Q: What does r2SCAN-L give for OsCl<sub>4</sub> [Cmmm, no. 65]?
A: The calculated max. energy gap near E<sub>F</sub> is 0.822 eV and the calculated energy separation between the highest filled and lowest empty states is 0.822 eV.

Task: estimate the r2SCAN meta-GGA result for substitutional Si on the As site (Si<sub>As</sub>) in Ca<sub>4</sub>AsS<sub>2</sub>Cl [I4/mmm, no. 139] (1 in 4).
Answer: calculated max. energy gap near E<sub>F</sub> 0.592 eV and calculated energy separation between the highest filled and lowest empty states 0.362 eV

Task: estimate the DFT (PBEsol) result for substitutional Ga on the Sc site (Ga<sub>Sc</sub>) (site 2 of 2) in Sc<sub>2</sub>S<sub>3</sub> [Fddd, no. 70] (1 in 16).
Answer: calculated max. energy gap near E<sub>F</sub> 0.735 eV and calculated energy separation between the highest filled and lowest empty states 0.735 eV
When Sc2S3 (Fddd) is measured, the optical gap is 2.53 eV (at an unstated temperature, by diffuse reflectance, on a powder).

Task: estimate the DFT (PBEsol) result for substitutional Ge on the Pb site (Ge<sub>Pb</sub>) (6-fold site) in red lead (Pb<sub>3</sub>O<sub>4</sub>) (1 in 12).
Answer: calculated max. energy gap near E<sub>F</sub> 1.103 eV and calculated energy separation between the highest filled and lowest empty states 1.103 eV
In experiments on undoped Pb3O4 (red lead, P42/mbc), the band gap is 2.14 eV.

Q: What does HISS give for a freestanding sheet of CoFCl?
A: The calculated max. energy gap near E<sub>F</sub> is 4.868 eV, the calculated energy separation between the highest filled and lowest empty states is 4.868 eV and the highest spin magnetic moment among all atomic sites is 2.682 μ_B.

Task: estimate the TASK result for substitutional Nb on the Cd site (Nb<sub>Cd</sub>) in cinnabar-type CdTe (1 in 12) (remark: doubtful).
Answer: calculated max. energy gap near E<sub>F</sub> 0.341 eV
Measurements on undoped CdTe (zincblende, F-43m) find a band gap of 1.56 eV (300 K).

Q: What does DFT (PBEsol) give for a neutral S monovacancy (V<sub>S</sub>) (site 9 of 9) in a sheet of HfSn<sub>4</sub>S<sub>9</sub>Se (30-atom cell)?
A: The calculated max. energy gap near E<sub>F</sub> is 0.281 eV and the calculated energy separation between the highest filled and lowest empty states is 0.281 eV.

Q: What does HSE06 hybrid DFT give for substitutional Ta on the vanadium site (Ta<sub>V</sub>) in NaZr<sub>2</sub>VF<sub>11</sub> [C2/m, no. 12] (1 in 4)?
A: The calculated max. energy gap near E<sub>F</sub> is 1.814 eV, the calculated energy separation between the highest filled and lowest empty states is 1.124 eV, the total magnetic moment per cell is 6 μ_B and the highest spin magnetic moment among all atomic sites is 2.457 μ_B.

Q: What does DD-RSH-CAM give for neutral Cu in an interstitial position (Cu<sub>i</sub>) in BaTlO<sub>6</sub>I [P312, no. 149] (27-atom cell) (remark: doubtful: a label or description may not fit the structure that was computed)?
A: The calculated max. energy gap near E<sub>F</sub> is 3.618 eV and the calculated energy separation between the highest filled and lowest empty states is 3.618 eV.

Task: estimate the HSE06 hybrid DFT result for substitutional Zn on the Al site (Zn<sub>Al</sub>) in ScIn<sub>2</sub>AlN<sub>4</sub> [P2/m, no. 10] (1 in 4) (remark: doubtful: the moment doesn't fit the electron count, so bands are partly filled on this k-mesh).
Answer: calculated max. energy gap near E<sub>F</sub> 1.922 eV, calculated energy separation between the highest filled and lowest empty states 0.000 eV, total magnetic moment per cell 0.500 μ_B and highest spin magnetic moment among all atomic sites 0.094 μ_B

Task: estimate the TASK result for substitutional Sb on the Bi site (Sb<sub>Bi</sub>) (site 2 of 4) in GeBi<sub>4</sub>S<sub>7</sub> [Cm, no. 8] (1 in 12).
Answer: calculated max. energy gap near E<sub>F</sub> 1.511 eV and calculated energy separation between the highest filled and lowest empty states 1.511 eV

Task: estimate the GW (G0W0 from r2SCAN) result for a neutral Se monovacancy (V<sub>Se</sub>) (site 1 of 3) in Ga<sub>8</sub>TeSe<sub>3</sub>S<sub>4</sub> [Pm, no. 6] (32-atom cell).
Answer: calculated max. energy gap near E<sub>F</sub> 0.977 eV and calculated energy separation between the highest filled and lowest empty states 0.977 eV